Crystal	Symmetry	Method	Result	measured
monoclinic SrVF5	C2/c	r²SCAN+U and HSE06	high-frequency relative permittivity 2.09; ionic part of the relative permittivity 3.85; real part of the refractive index 1.44; birefringence δ 0.037; sub-bandgap reflectance 0.033; high-frequency polarizability α_∞ 7.15 Å³ per formula unit	-
B-Ta2O5	-	HSE06	high-frequency relative permittivity 4.75; real part of the refractive index 2.18; birefringence δ 0.166; sub-bandgap reflectance 0.138; high-frequency polarizability α_∞ 11.1 Å³ per formula unit	Ta2O5 (phase not stated): electronic permittivity = 4.84 (from refractive index squared), refractive index = 2.24 (single crystal, at 514.5 nm)
triclinic BaMo(PO4)2	P-1	HSE06	high-frequency relative permittivity 3.11; real part of the refractive index 1.76; birefringence δ 0.081; sub-bandgap reflectance 0.076; high-frequency polarizability α_∞ 16.8 Å³ per formula unit	-
triclinic Na2Pd(SeO4)2	P-1	HSE06	high-frequency relative permittivity 2.71; real part of the refractive index 1.65; birefringence δ 0.235; sub-bandgap reflectance 0.060; high-frequency polarizability α_∞ 16.8 Å³ per formula unit	-
monoclinic La2NiGaO6	P21/c	HSE06	high-frequency relative permittivity 5.53; real part of the refractive index 2.35; birefringence δ 0.249; sub-bandgap reflectance 0.163; high-frequency polarizability α_∞ 16.8 Å³ per formula unit	-
layered perovskite K2MgF4	-	r²SCAN	high-frequency relative permittivity 1.96; ionic part of the relative permittivity 3.96; real part of the refractive index 1.40; birefringence δ 0.003; sub-bandgap reflectance 0.028; high-frequency polarizability α_∞ 5.97 Å³ per formula unit	refractive index = 1.379 (at 589 nm, middle principal value)
Mg3PdO2(BO3)2	C2/m	r²SCAN	high-frequency relative permittivity 4.61; ionic part of the relative permittivity 4.49; real part of the refractive index 2.15; birefringence δ 0.352; sub-bandgap reflectance 0.133; high-frequency polarizability α_∞ 17.6 Å³ per formula unit	-
Sr5Ti5O13	P-1	PBEsol+U	high-frequency relative permittivity 7.73; ionic part of the relative permittivity 58.6; real part of the refractive index 2.78; birefringence δ 0.494; sub-bandgap reflectance 0.222; high-frequency polarizability α_∞ 49.7 Å³ per formula unit	-
monoclinic SrAgF4	C2/m	HSE06	high-frequency relative permittivity 2.51; real part of the refractive index 1.58; birefringence δ 0.214; sub-bandgap reflectance 0.051; high-frequency polarizability α_∞ 7.41 Å³ per formula unit	-
Na2Ga2GeSe6	Fdd2	HSE06	high-frequency relative permittivity 5.05; real part of the refractive index 2.25; birefringence δ 0.124; sub-bandgap reflectance 0.147; high-frequency polarizability α_∞ 40.2 Å³ per formula unit	-
orthorhombic GdScO3	Pnma	PBEsol	high-frequency relative permittivity 5.06; ionic part of the relative permittivity 23.0; real part of the refractive index 2.25; birefringence δ 0.063; sub-bandgap reflectance 0.148; high-frequency polarizability α_∞ 8.44 Å³ per formula unit	GdScO3 (Pnma): refractive index = 2.17 (film, ellipsometry at 400 nm)
monoclinic CaSnO3	P21/c	HSE06	high-frequency relative permittivity 3.60; real part of the refractive index 1.90; birefringence δ 0.052; sub-bandgap reflectance 0.096; high-frequency polarizability α_∞ 7.15 Å³ per formula unit	-
monoclinic InPS4	C2/m	HSE06	high-frequency relative permittivity 5.37; real part of the refractive index 2.32; birefringence δ 0.382; sub-bandgap reflectance 0.158; high-frequency polarizability α_∞ 19.3 Å³ per formula unit	InPS4 (I-4): refractive index = 2.475 (at 546 nm, along c)
rhombohedral RbGdSe2	R-3m	HSE06	high-frequency relative permittivity 4.88; real part of the refractive index 2.21; birefringence δ 0.254; sub-bandgap reflectance 0.142; high-frequency polarizability α_∞ 16.6 Å³ per formula unit	-
hexagonal CaAl2P2	P63/mmc	HSE06	high-frequency relative permittivity 8.79; real part of the refractive index 2.97; birefringence δ 0.065; sub-bandgap reflectance 0.246; high-frequency polarizability α_∞ 18.4 Å³ per formula unit	-
CaMg2MoN4	Pmn21	r²SCAN	high-frequency relative permittivity 4.93; ionic part of the relative permittivity 5.27; real part of the refractive index 2.22; birefringence δ 0.057; sub-bandgap reflectance 0.144; high-frequency polarizability α_∞ 15.1 Å³ per formula unit	-